Compound & Space group & System & Functional & Remark & Computed band gap E$_g$ [eV] & measured \\
\hline
Al1 N3 Sc2 & R3, no. 146 & - & HSE03 & - & 2.72 & - \\
Ge6 Pb1 Sn1 & P3m1, no. 156 & +2.25% isotropic strain within the (0001) plane & vdW-DF-cx & - & 0.00 & - \\
CdZnF4 & - & sheet, +3.6% uniaxial strain along a shortest lattice vector & GGA-PBEsol & - & 3.91 & - \\
alpha-W2C & P-3m1 & -0.8% biaxial strain in the (0001) plane & r2SCAN meta-GGA & - & 0.00 & unstrained W2C (orthorhombic, Pbcn): band gap 0 eV (metallic, no gap) \\
Er1 Mg1 & Pm$\bar{3}$m, no. 221 & - & GGA-PBEsol & - & 0.00 & - \\
CsHgBr3 & Pm-3m & -2% uniaxial strain along [111] & HSE06 hybrid DFT & - & 0.00 & unstrained CsHgBr3 (trigonal noncentrosymmetric, P32): band gap 3.0 eV (powder, UV-vis diffuse reflectance) \\
In2PAs & P-4m2 & - & HSE06 hybrid DFT & - & 0.44 & - \\
ordered In$_{0.5}$Ga$_{0.5}$Sb & P3m1, no. 156 & - & r²SCAN+D3(BJ) & - & 0.00 & In0.5Ga0.5Sb (alloy, F-43m): band gap 0.34 eV \\
Cd1 O2 Sn1 & P4mm, no. 99 & - & HSEsol & - & 1.16 & - \\
gamma-Ge3N4 & Fd-3m & - & WC & - & 2.18 & - \\
Au2 B1 C2 & I4/mmm, no. 139 & - & GGA-PBEsol & doubtful: it relaxed to a cell whose proportions differ from the given one's by over 8% & 0.00 & - \\
ordered Ta$_{0.4}$Nb$_{0.6}$As & C2/m, no. 12 & - & TPSS & - & 0.00 & - \\
ordered CdS$_{0.5}$Se$_{0.5}$ & P3m1, no. 156 & at the lattice parameters of Hg$_2$SSe & DFT-LDA & - & 0.69 & - \\
ordered Ge$_{0.5}$Si$_{0.5}$O$_2$ & P2$_1$, no. 4 & - & GW (G₀W₀@PBE) & - & 7.70 & - \\
Al1 Cd1 Ga1 S4 & I$\bar{4}$, no. 82 & - & GGA-PBEsol & - & 2.36 & - \\
Al3 O6 Y1 & R3, no. 146 & uniaxial strain ∥ [0001]: +0.8% & GGA-PBE & - & 5.19 & - \\